formula  symmetry  system  functional  remark  volume per atom [Å³ per atom]  measured
tetragonal LaCsSi2O6  P4/mmm  -  DFT (PBEsol)  -  10.7  -
tetragonal Co8Fe  I4/mmm  +2% axial strain in the [100] direction  EAM (force field)  -  11.3  -
Mo2IrO6  P-3m1  -  DFT (LDA)  not the ground state  9.6  -
CO2  R-3m  at 1.5 GPa  DFT (LDA)  -  11.1  CO2 (Pa-3) at ambient pressure: volume 14.82 Å³/atom (150 K, diffraction)
orthorhombic Bi2Te3  Fdd2  +2% (100) biaxial strain  GFN1-xTB (tight binding)  doubtful: it relaxed to a cell whose proportions differ from the given one's by over 8%  29.5  unstrained Bi2Te3 (R-3m): volume 33.87 Å³/atom (diffraction)
Ta8Ru3Cd  P4/mmm  -  DFT (r2SCAN)  -  17.1  -
orthorhombic AlGaSb2  Pmm2  -  hybrid DFT (HSE06)  -  29.2  -
hexagonal NiPdBa2Sb2  P-6m2  +1.2% (0001) biaxial strain  MACE-MPA-0 (machine-learned potential)  -  29.7  -
tetragonal ZnHg2Se2Te  I-4m2  -  SevenNet-0 (machine-learned potential)  -  30.1  -
scheelite-type MoCaO4  -  -  PET-MAD-S 1.6 (machine-learned potential)  -  13.0  volume 12.98 Å³/atom (diffraction)
triclinic C6H12N2O8  P-1  at 6 GPa  r2SCAN+D3(BJ)-ATM  -  6.9  C6H12N2O8 (P-1) at ambient pressure: volume 8.99 Å³/atom (120 K, diffraction)
monoclinic TaLi2O3  C2/m  Immm ordering  DFT (r2SCAN)  -  9.1  -